When Cu2 Ge1 Se4 Zn1 (I-4) is measured, the band gap is 1.38 eV (powder, diffuse reflectance). With DFT (LDA), we obtain for Cu2 Ge1 Se4 Zn1 (Fmm2) a computed VBM–CBM gap of 0.00 eV.
With DFT-HSE06, we obtain for In3Se4 (P-43m) a density of states within about 0.4 eV of the Fermi energy of 0.284 states/eV per atom, a G_VRH of 1.50 GPa, a Young's modulus E in the Hill approximation of 4.42 GPa, a c11 of 27.26 GPa, a c12 of 26.62 GPa and a c44 of 3.62 GPa.
With DFT-r2SCAN, we obtain for a (010) film of Hf2ZnSi (about 9 Å thick (on the ordered crystal's own axes), with Ga for the outermost Zn) a work function φ of 4.05 eV.
Calculations on the C4 Hf1 N1 Zr4 (001) surface (I4/mmm) (slab thickness = 11.6 Å) with DFT-r2SCAN yield an average nearest-neighbour interatomic distance of 2.295 angstrom, a height difference between the highest and lowest nuclei in the film of 9.246 angstrom and a shortest interatomic distance of 2.276 angstrom.
With DFT-r2SCAN, we obtain for aluminum on the cobalt site in Co3 V1 (Pm-3m) (substituted fraction x = 1/24) a density of states within about 0.4 eV of the Fermi energy of 0.780 states/eV per atom.
With DFT-PBEsol, we obtain for ordered LiAl0.5Ga0.5Se2 (Pc) a volume per atom of 23.2 A^3/atom.
Experimentally, SiO2 (amorphous) has an ionisation energy of 9.4 eV. With DFT-HSE06, we obtain for the (101) surface of stishovite (SiO2) (P42/mnm) (9.0 Å film) an ionization potential of 8.14 eV.
Calculations on the Al1 Mg1 Rh2 (110) surface (P4/mmm) (slab thickness = 10.6 Å) with WC (remark: doubtful: it includes the strain energy of another functional's geometry) yield a surface formation energy of 2.15 J m⁻².
Calculations on CoNiInSb (P21) with HSE12s yield a computed VBM–CBM gap of 0.00 eV.
Calculations on the (001) surface of PbS2 (Pa-3) (10.3 Å film) with HSE12 yield a computed direct gap E_g,dir of 1.983 eV.
Measurements on CdGeP2 (I-42d) find a formation enthalpy of -97.2 kJ/mol. With DFT-r2SCAN, we obtain for chalcopyrite CdGeP2 (I-42d) a ΔE_f of -0.16 eV atom⁻¹.
Calculations on a neutral Ga vacancy (5-fold site) in Y2Ni4Ga3Si (P-4m2) (30-atom cell) with DFT-r2SCAN yield a density of states within about 0.4 eV of the Fermi energy of 0.622 states/eV per atom.